Calculated properties

In the lab, FeSrO3 (Pm-3m) shows an ordered moment of 2.96 μB (for Fe, at 2 K, by neutron diffraction, on a single crystal).
Q: What does rSCAN give for cubic FeSrO3 (+2% biaxial strain parallel to (001))?
A: The density of states within about 0.2 eV of the Fermi level is 0.154 states/eV per atom, the spin polarisation near the Fermi level is 29.27 % and the largest spin moment on one atom is 3.402 μB.

Q: What does HSE12 give for ZrNi2Si2 (space group I4/mmm) (-2% biaxial strain in the (100) plane)?
A: The density of states within about 0.2 eV of the Fermi level is 0.304 states/eV per atom, the energy relative to the unstrained cell is 11.36 meV/atom and the mean in-plane stress, positive in tension is -6.962 GPa.

Task: estimate the rMS-RPBEl result for MnHf2 (space group I4/mmm) (in the Ta2Mn lattice).
Answer: density of states within about 0.2 eV of the Fermi level 0.925 states/eV per atom and mean Fermi velocity 3.467 10⁵ m/s

Task: estimate the MS2 result for Ga2ZnTa (space group P4/mmm) (in the TaZnAl2 lattice).
Answer: density of states within about 0.2 eV of the Fermi level 0.491 states/eV per atom

Q: What does mBEEF give for Pt7In3 (space group C2/m) (at 10 GPa)?
A: The density of states within about 0.2 eV of the Fermi level is 0.536 states/eV per atom.

Task: estimate the r²SCAN+SOC result for Ti6Y2N (space group P-3m1).
Answer: density of states within about 0.2 eV of the Fermi level 1.020 states/eV per atom

Q: What does rSCAN give for L12 Pd3V (+0.5% biaxial strain parallel to (001)) (remark: doubtful: the cells may be in different spin or electronic states, so their differences needn't come from the stated change)?
A: The density of states within about 0.2 eV of the Fermi level is 0.908 states/eV per atom, the mean Fermi velocity is 2.820 10⁵ m/s, the spin polarisation near the Fermi level is 63.05 % and the largest spin moment on one atom is 1.698 μB.

Task: estimate the HISS result for Al5Cu2Ta (space group I4/mmm).
Answer: density of states within about 0.2 eV of the Fermi level 0.286 states/eV per atom

Experiment gives Pb (Fm-3m) a shear modulus of 5.5 GPa (typical value) and a Young's modulus of 15.7 GPa (293 K).
Q: What does DFT (r2SCAN) give for Pb (space group I4/mmm)?
A: The density of states within about 0.2 eV of the Fermi level is 0.521 states/eV per atom, the mean Fermi velocity is 14.46 10⁵ m/s, the shear modulus (Hill average) is 7.18 GPa, the Young's modulus (Hill average) is 20.42 GPa, the elastic constant C11 is 43.53 GPa and the elastic constant C12 is 42.24 GPa.

Task: estimate the optPBE-vdW result for CuCoP (space group F-43m).
Answer: density of states within about 0.2 eV of the Fermi level 0.855 states/eV per atom, mean Fermi velocity 4.294 10⁵ m/s, shear modulus (Hill average) 50.31 GPa, Young's modulus (Hill average) 136.2 GPa, elastic constant C11 210.3 GPa and elastic constant C12 127.8 GPa

Q: What does BLYP give for Ni2PdMoGe2 (space group P4mm) (sheared by +5.4% between the [110] and [001] axes)?
A: The density of states within about 0.2 eV of the Fermi level is 0.827 states/eV per atom.

Task: estimate the r²SCAN-L result for Pt2RhCu5 (space group P3m1).
Answer: density of states within about 0.2 eV of the Fermi level 0.603 states/eV per atom